First-principles data

| Crystal | Space group | Case | Functional | Remark | Mean atomic volume [A^3/atom] | experiment |
|---|---|---|---|---|---|---|
| Cr1 F6 Hg1 | R-3, no. 148 | - | MACE-MPA-0 (machine-learned potential) | - | 15.3 | volume 13.54 Å³/atom (diffraction) |
| Ag1 F3 Mn1 | Pm-3m, no. 221 | - | SCAN | - | 13.5 | - |
| Al4 N3 P1 | Amm2, no. 38 | - | PET-OMat-S (machine-learned potential) | - | 12.9 | - |
| Hg5ZnSe5Te | P3 | +2% biaxial strain in the (0001) plane | PET-MAD-S 1.6 (machine-learned potential) | - | 30.1 | - |
| Ge2 Pd1 Pt1 Si2 | R-3m, no. 166 | - | PBEsol | - | 17.0 | - |
| Al3 In4 Sb7 | R3m, no. 160 | (0001) plane strained biaxially by +3% | PBEsol | - | 33.7 | - |
| CdGe4Se5 | I4/mmm | - | optPBE-vdW | - | 23.5 | - |
| Ca1 Cd1 O6 Se1 Zn1 | R3, no. 146 | - | LDA | doubtful: the cells may differ in a second way, such as a distortion that only some of them made, so their differences needn't come from the stated change | 11.1 | - |